SiGe3 in P3m1 by Tersoff (force field) => V/N 21.9 Å³ per atom
GaAlN2 in P3m1, No. 156, +1.2% isotropic strain within the (0001) plane by PET-OMat-S (machine-learned potential) => V/N 11.4 Å³ per atom
HoV2Fe10 in Immm, No. 71 by PBE => V/N 12.8 Å³ per atom
Si3C2Ge in P3m1, No. 156 by PET-OMat-S (machine-learned potential) => V/N 13.3 Å³ per atom
stannite-type Cu2HgGeS4 by SevenNet-0+D3(BJ) (machine-learned potential) => V/N 19.7 Å³ per atom [measured: volume 19.84 Å³/atom (diffraction)]
MnFeNi6 in P4/mmm, No. 123 by PET-OMat-S (machine-learned potential) => V/N 11.2 Å³ per atom
Rb2PbSnF6 in P4/mmm, No. 123 by r2SCAN => V/N 21.3 Å³ per atom
alpha-titanium in P63/mmc, No. 194, uniaxially strained by +4.5% along [11-20] by GFN1-xTB (tight binding) => V/N 18.6 Å³ per atom [measured: unstrained Ti (P63/mmc): volume 17.66 Å³/atom (diffraction)]
15R-ZnS in R3m, -1% biaxial strain in the (0001) plane by Stillinger-Weber (force field) => V/N 19.6 Å³ per atom [measured: unstrained ZnS (15-layer polytype, R3m): volume 19.85 Å³/atom (diffraction)]
vacancy-ordered double perovskite cesium hexachlorostannate in Fm-3m, No. 225, -1% isotropic strain within the (001) plane by CHGNet 0.3.0 (machine-learned potential) => V/N 34.7 Å³ per atom [measured: unstrained Cs2SnCl6 (Fm-3m): volume 30.78 Å³/atom (diffraction)]
Sn3C2Ge in Imm2, No. 44 by vdW-DF-C09 => V/N 20.1 Å³ per atom
Al8BC5 in R-3m, +1.6% uniaxial strain along [0001] by PBEsol => V/N 11.9 Å³ per atom